Simulation summary

Compound, Space group, System, Method, Electron affinity χ [eV], measured
wurtzite ZnO, P63mc, "(10-10) surface, 5.7 Å film", DFT-PBE, 4.52, electron affinity = 4.6 eV ((10-10) face)
trigonal SiH, P-3m1, "two-dimensional crystal, 4-layer stack", rev-vdW-DF2, 3.28, -
rhombohedral LaAlO3, R-3c, "(11-20) surface, 10.7 Å film", PBE+D3, 2.59, -
Sr2HfSnO6, I4/m, "(100) surface, 8.5 Å film", DFT-PBEsol, 3.53, -